CuMn2InTe4 in I-42m by DFT (PBE) => calculated band-gap energy 0.79 eV
magnesium metagermanate ilmenite by PBE0@PBE => calculated band-gap energy 6.49 eV [measured: MgGeO3 (Pbca): optical gap = 5.68 eV (polycrystal, 295 K, diffuse reflectance)]
AlAuTeSe in Pmm2, at p = 8 GPa by r²SCAN+D3(BJ) => calculated band-gap energy 0.00 eV
HfZrO₄ in I4₁/a by GW (G0W0@PBE) => calculated band-gap energy 5.89 eV
GeSi2N4 in Pm, +1.6% uniaxial strain along [100] by DFT (PBE) => calculated band-gap energy 3.70 eV
rock-salt lead monotelluride in Fm3̄m by GW (G0W0@PBE) => calculated band-gap energy 1.14 eV [measured: band gap = 0.3 eV (rock-salt)]
mercury(I) molybdate in I4/mmm, cell parameters taken from Hg₂CrO₄ by DFT (PBE) => calculated band-gap energy 0.00 eV
Al₅GaAs₆ in P3m1, cell parameters taken from GaAl₅P₆ by DFT (PBEsol) => calculated band-gap energy 1.04 eV
PbBr2 in P63mc by vdW-DF-cx => calculated band-gap energy 2.48 eV [measured: PbBr2 (Pnma): band gap = 4.23 eV (from exciton spectrum)]
VTaO₅ in P2/m, at p = 5 GPa by GLLB-SC => calculated band-gap energy 1.52 eV
Ga2SeS, sheet by PW91 => calculated band-gap energy 1.98 eV
GeSi₃O₈ in P4̄, +1% biaxial strain parallel to (001) by HSE06@PBE => calculated band-gap energy 7.17 eV